{"formula": "Sc2TeSe3", "sg": "P1", "case": "-4.5% biaxial strain in the (010) plane, other dimensions held", "xc": "r²SCAN", "computed E_gap [eV]": 0.22}
{"formula": "Sr3Ca3As4P2", "sg": "P-62m, No. 189", "xc": "PET-OMAD-S (machine-learned potential)", "elastic stiffness constant C44 [GPa]": 29.41, "highest phonon frequency at q = 0 for the cell used in the calculation [1/cm]": 340.8, "ΔH_mix relative to Ca3As2P (P-62m) and Sr3As2P (P-62m) [meV atom⁻¹]": 12.05, "ν_VRH": 0.268, "longitudinal sound velocity vl (polycrystalline) [km/s]": 4.591, "vt (polycrystal) [km/s]": 2.583}
{"formula": "MgRhAgGa intermetallic", "sg": "F-43m, No. 216", "xc": "HSE06", "D(E) averaged from about 0.2 eV below to about 0.2 eV above EF [states/eV per atom]": 0.372, "average vF [10⁵ m/s]": 8.994, "modulus of rigidity (Hill average) [GPa]": 28.26, "Young's modulus (Voigt–Reuss–Hill average) [GPa]": 78.71, "elastic stiffness constant C11 [GPa]": 132.6, "elastic stiffness constant C12 [GPa]": 117.0}
{"formula": "CuAu", "sg": "P-3m1", "case": "on the lattice of PtAu", "xc": "r²SCAN", "D(E) averaged from about 0.2 eV below to about 0.2 eV above EF [states/eV per atom]": 0.289, "average vF [10⁵ m/s]": 11.27, "direction-averaged Drude plasma frequency [eV]": 7.854, "ħω_p,ab [eV]": 8.857, "Drude plasma energy ħω_p along the c axis [eV]": 5.309, "mean ρ0 × λ over crystal directions [10⁻¹⁶ Ω m²]": 9.238}
{"formula": "Co3Ag2Cu3 intermetallic", "sg": "P3m1, No. 156", "xc": "HSE12s", "remark": "doubtful: the cell isn't fully relaxed", "computed E_gap [eV]": 0.00}
{"formula": "CsCaCO3F", "sg": "P-6m2, No. 187", "xc": "mBJ", "computed smallest valence-to-conduction band gap at the same k-point [eV]": 7.188}
{"formula": "MoCd4 intermetallic", "sg": "Im-3m, No. 229", "xc": "WC", "remark": "without LO-TO splitting", "highest Γ-point phonon frequency [1/cm]": 239}
{"formula": "LaPbO2Br", "sg": "I4mm", "xc": "HSE06", "computed smallest valence-to-conduction band gap at the same k-point [eV]": 4.173}
{"formula": "Al3AsSb2", "sg": "I-4m2, No. 119", "xc": "PBEsol", "ΔHf [eV/atom]": -0.20}
{"formula": "PbCd3Se4", "sg": "Cm", "xc": "LDA", "computed E_gap [eV]": 0.83}
{"formula": "Hf3S4Se2", "sg": "P31m, No. 157", "xc": "r2SCAN+D3(BJ)", "ΔHf [eV/atom]": -1.78}
{"formula": "Mg5InSi", "sg": "P4/mmm", "xc": "r2SCAN+D3(BJ)", "ΔHf [eV/atom]": -0.06}
{"formula": "MAX-phase Mo2GaC", "case": "+2% uniaxial strain along [1-100]", "xc": "r²SCAN", "c-axis length [angstrom]": 12.94, "D_calc [g cm⁻³]": 8.513, "mean nearest-neighbour distance [angstrom]": 2.270, "shortest C–neighbor distance in the first coordination shell [angstrom]": 2.113, "maximum distance from C to its first-shell neighbors [angstrom]": 2.131, "mean transverse normal strain [%]": -0.563, "lab value": "unstrained Mo2GaC (Cr2AlC type, P63/mmc): c = 13.18 Å; unstrained Mo2GaC (P63/mmc): density 8.79 g/cm³ (theoretical density from lattice parameters)"}
{"formula": "TiRh2Sn intermetallic", "sg": "I4/mmm, No. 139", "xc": "HISS", "computed E_gap [eV]": 0.00}
{"formula": "Mg2Rh2P", "sg": "P4/mbm", "xc": "HSEsol", "computed E_gap [eV]": 0.00}
{"formula": "indium gallium aluminum phosphide In2GaAl2P5", "sg": "I-4m2, No. 119", "case": "+2.25% shear strain between [110] and [001]", "xc": "RS-DDH", "computed smallest valence-to-conduction band gap at the same k-point [eV]": 2.168}
{"formula": "ordered AlAs0.8Sb0.2", "sg": "I-4m2, No. 119", "xc": "PET-OMat-S+D3(BJ) (machine-learned potential)", "ΔHf [eV/atom]": -0.32}
{"formula": "PbCl2", "sg": "P21/m", "case": "+1.5% biaxial strain in the (100) plane", "xc": "HSE06", "maximum distance from Pb to its first-shell neighbors [angstrom]": 3.115, "strain along the (100) plane normal [%]": -1.483}
{"formula": "La4Zn4AsP3", "sg": "Imm2, No. 44", "xc": "r²SCAN", "ΔHf [eV/atom]": -1.00}
{"formula": "CsHO", "sg": "Cmc2_1, No. 36", "case": "+1.5% biaxial strain in the (001) plane", "xc": "r2SCAN+D3(BJ)", "frequency of the lowest Γ-point optical mode (negative values denote imaginary frequencies) [1/cm]": 52.68, "average high-frequency dielectric constant": 2.788, "directionally averaged long-wavelength refractive index": 1.670}
{"formula": "titanium vanadium molybdenum nitride Ti2VMoN2", "sg": "Imm2, No. 44", "case": "-2% uniaxial strain along [001]", "xc": "HSE06", "computed E_gap [eV]": 0.00}
{"formula": "LaRhAu2 intermetallic", "sg": "I4/mmm, No. 139", "xc": "PBEsol", "atomic volume [Å³ per atom]": 19.1}
{"formula": "LiRuF6", "sg": "P312", "xc": "r2SCAN+SOC", "maximum site-projected spin moment [μ_B]": 2.166, "maximum absolute site-resolved orbital moment m_orb [μ_B]": 0.031}
{"formula": "open-framework silicon (Si24)", "xc": "LDA", "remark": "without LO-TO splitting", "highest Γ-point phonon frequency [1/cm]": 534, "lab value": "Si (diamond cubic, Fd-3m): highest zone-centre phonon 520 cm⁻¹ (single crystal, micro-Raman)"}
{"formula": "BeMg3Te4", "sg": "Cm", "case": "-0.5% uniaxial strain along [010]", "xc": "SCAN+rVV10", "computed E_gap [eV]": 2.72}
{"formula": "Ti3MoIr2 intermetallic", "sg": "Cmmm, No. 65", "case": "+1% biaxial strain in the (001) plane", "xc": "HISS", "computed E_gap [eV]": 0.00}
{"formula": "HfZr3V4N4", "sg": "I4mm", "xc": "r²SCAN", "frequency of the lowest Γ-point optical mode (negative values denote imaginary frequencies) [1/cm]": 151.9}
{"formula": "YPb2SbO6", "sg": "C2/m, No. 12", "case": "+3% shear strain between [001] and [010]", "xc": "HSE06", "mean nearest-neighbour distance [angstrom]": 2.121, "shortest O–neighbor distance in the first coordination shell [angstrom]": 1.971, "maximum distance from O to its first-shell neighbors [angstrom]": 2.280}
{"formula": "MgGa2GeN4", "sg": "I-4, No. 82", "xc": "PBEsol", "remark": "doubtful", "harmonic average of the effective mass of holes over crystal directions [m0]": 0.486}
{"formula": "ZnAl2O4 spinel", "sg": "Fd-3m", "case": "-2.25% uniaxial strain along [110]", "xc": "PBEsol", "frequency of the lowest Γ-point optical mode (negative values denote imaginary frequencies) [1/cm]": 185.7}
{"formula": "zinc chromium fluoride ZnCrF6", "sg": "R-3, No. 148", "xc": "r²SCAN", "ΔHf [eV/atom]": -2.69}
{"formula": "chalcopyrite AgAlS2", "sg": "I-42d", "xc": "SevenNet-l3i5 (machine-learned potential)", "ΔHf [eV/atom]": -0.77}